Crystal  Symmetry  Case  experiment  Theory  Remark  Result
Ag2In2Se3S  Pm  +2% uniaxial strain along [010]  -  DFT (PBEsol)  -  lowest zone-center optical phonon frequency (negative if imaginary) 19.58 1/cm
InGaTeS5  P1, No. 1  -  -  DFT (PBEsol)  doubtful: it relaxed to a cell whose proportions differ from the given one's by over 8%  one-third of the trace of the high-frequency dielectric tensor 7.077; direction-averaged n(0) 2.660
LaYAuPd  F-43m, No. 216  -  -  DFT (PBEsol)  -  average volume per atom 23.3 A^3/atom
rock-salt zinc monoxide  -  -  ZnO (hexagonal): band gap = 3.2 eV (300 K, direct)  DD-RSH-CAM  -  calculated bandgap energy 3.72 eV
Nb2VIr  Ama2, No. 40  -  -  PET-MAD-S 1.6 (machine-learned potential)  -  average volume per atom 16.0 A^3/atom
ZrInZn2  I-4m2, No. 119  -  -  r2SCAN meta-GGA  -  electronic density of states near the Fermi level (within about 0.2 eV) 0.746 states/eV per atom; average band velocity magnitude at E_F 4.567 10⁵ m/s; direction-averaged Drude plasma frequency 5.348 eV; ω_p (basal plane) 5.011 eV; unscreened plasma frequency along c 5.964 eV; ρ_0λ averaged over transport directions 9.235 10⁻¹⁶ Ω m²
La2ZnHfO6  R-3, No. 148  -  -  HSE06 hybrid DFT  -  calculated bandgap energy 6.06 eV
NaBaAgSnS4  I-4  at 3 GPa  -  PET-OMat-S (machine-learned potential)  -  average volume per atom 24.6 A^3/atom
barium carbonate (BaCO3)  Imm2, No. 44  -  BaCO3 (Pnma): highest zone-centre phonon = 1520 cm⁻¹ (unpolarised Raman)  r2SCAN meta-GGA  without LO-TO splitting  maximum zone-center phonon frequency (no LO-TO splitting) 1435 1/cm
Cd2Hg2SeTe3  P3m1, No. 156  -  -  Stillinger-Weber (force field)  -  average volume per atom 32.3 A^3/atom
LaSc2LuO6  P3m1  -  -  LDA (VWN)  -  harmonic mean of the directional hole effective masses 1.266 m_e
RbCsAg3AuSb2  Cm, No. 8  -  -  r2SCAN meta-GGA  -  ΔH_f -0.22 eV per atom
YScIn2N4  P4/mmm  +3.6% biaxial strain in the (001) plane  -  HSE06 hybrid DFT  -  calculated bandgap energy 0.44 eV
CrFeCoPb  F-43m, No. 216  -  -  HISS  -  net magnetization 2.34 Bohr magnetons per atom
Hf2Mo2C3  I4/mmm  -  -  DFT (PBEsol)  -  electronic density of states near the Fermi level (within about 0.2 eV) 0.492 states/eV per atom; Hill-averaged shear modulus G_H 169.2 GPa; E_Hill 417.1 GPa; elastic tensor component C11 565.4 GPa; elastic tensor component C12 75.36 GPa; elastic tensor component C13 125.3 GPa
SnSiGe2  Fmm2  +1.5% biaxial strain in the (010) plane  -  r2SCAN meta-GGA  -  a 4.194 Å; b 9.793 Å; cell length c 10.44 Å; calculated density 4.524 g/cm3; mean nearest-neighbor separation 2.476 Å; shortest Si–neighbor distance in the first coordination shell 2.437 Å
LaZnAsO  R-3m  -  -  HSE06 hybrid DFT  -  average volume per atom 19.5 A^3/atom
Ag5Li  Pmmm, No. 47  -  -  DFT (PBEsol)  -  average volume per atom 16.3 A^3/atom
CdIn2GeN4  I-42m, No. 121  -  -  PET-MAD-S 1.6+D3(BJ) (machine-learned potential)  -  ΔH_f -0.16 eV per atom
Zn2Si2P3As  C2, No. 5  -  -  DFT (PBEsol)  doubtful  static dielectric constant ε_0 12.9
La2AsTe  P4/mmm, No. 123  -  -  SevenNet-0 (machine-learned potential)  -  lowest zone-center optical phonon frequency (negative if imaginary) 31.22 1/cm
CdZn4SeTe4  R3m  -  -  DFT (PBEsol)  -  calculated bandgap energy 0.34 eV
Ca2CuSnN  P4/mmm  -  -  MACE-MPA-0 (machine-learned potential)  without LO-TO splitting  maximum zone-center phonon frequency (no LO-TO splitting) 682 1/cm
Sr2HfZrO6  I4/m, No. 87  -  -  mBEEF  doubtful: the cell and its end members may not have kept one structure  excess enthalpy over a mechanical mixture of I4/mcm SrHfO3 and I4/mcm SrZrO3 -0.134 meV/atom